Simulation summary

According to PBEsol, Ge3S2Sn2Te3 (Cm) has an atomic volume of 25.1 Å³/atom.
At the PET-OMat-S (machine-learned potential) level, Cu2F5Li (Cmcm) shows an atomic volume of 12.5 Å³/atom.
According to MACE-MPA-0 (machine-learned potential), MgZnH4Se2O10 (P-1) has an atomic volume of 11.3 Å³/atom.
According to PBEsol, Si2GeSn (R3m) has an atomic volume of 24.1 Å³/atom.
According to MACE-MPA-0 (machine-learned potential), N2STi2 (Cmc2_1) has an atomic volume of 18.5 Å³/atom.
At the PBE level, Al2In2N6ScY (C2) shows an atomic volume of 11.7 Å³/atom.
According to PBE, ordered CdSe0.5Te0.5 (R3m) has an atomic volume of 32.9 Å³/atom.
At the r²SCAN level, CSi3 (P3m1) shows an atomic volume of 14.7 Å³/atom.
At the MACE-MPA-0 (machine-learned potential) level, Al4Ni (I4/m) shows an atomic volume of 14.5 Å³/atom.
According to LDA, B2 GaIr has an atomic volume of 13.5 Å³/atom. In experiments on GaIr (Pm-3m), the volume is 13.55 Å³/atom (diffraction).
At the r²SCAN level, BaO6Pb2Sr (Imm2) shows an atomic volume of 15.4 Å³/atom.
At the vdW-DF-C09 level, SnPbGe2Si2 (P1) shows an atomic volume of 26.7 Å³/atom.
At the SevenNet-0 (machine-learned potential) level, Bi4O4SeTe (Cmmm) shows an atomic volume of 19.9 Å³/atom.
According to r²SCAN, ordered Ge0.5Si0.5O2 (Cmmm) has an atomic volume of 8.5 Å³/atom.
According to PW91, Li2SSb2Se3 (Pm) has an atomic volume of 24.2 Å³/atom.
At the PET-OMAD-S (machine-learned potential) level, hexagonal diamond Sn (P63/mmc) shows an atomic volume of 34.8 Å³/atom. In the lab, Sn (I41/amd) shows a volume of 27.06 Å³/atom (298 K, diffraction).
According to PET-OMAD-S (machine-learned potential), vacancy-ordered double perovskite Rb2TiCl6 (Fm-3m) has an atomic volume of 27.0 Å³/atom. Experimentally, it has a volume of 27.13 Å³/atom (diffraction).
At the PET-OMat-S (machine-learned potential) level, galena (lead monosulfide) (Fm-3m) shows an atomic volume of 27.0 Å³/atom. Experimentally, PbS (Fm-3m) has a volume of 25.86 Å³/atom (120 K, diffraction).
According to PBEsol, BaS2Te (P-42_1m) has an atomic volume of 25.5 Å³/atom.
According to r²SCAN, InN4Sc2Y (P2/m) has an atomic volume of 12.6 Å³/atom.
According to PBEsol, ThHf3Pd12 (P-3m1) has an atomic volume of 16.1 Å³/atom.
According to PBE, cadmium monosulfide (CdS) (P6_3mc) has an atomic volume of 25.9 Å³/atom. Measurements on CdS (F-43m) find a volume of 24.81 Å³/atom (diffraction).
According to LDA, Bi2Sb2SeTe5 (Cm) has an atomic volume of 31.4 Å³/atom.
According to rigid-ion Morse (force field), O6Sr2TiZr (I4/m) has an atomic volume of 13.1 Å³/atom.